First-principles data

| Crystal | Symmetry | System | Method | Calculated band gap [eV] | observed |
|---|---|---|---|---|---|
| SSeW | P3m1, no. 156 | P3m1 atomic arrangement with 20% mixed pairs | r²SCAN+D3(BJ) | 0.84 | SSeW (R3m): optical gap = 1.84 eV (film, 1 layer, photoluminescence band centre) |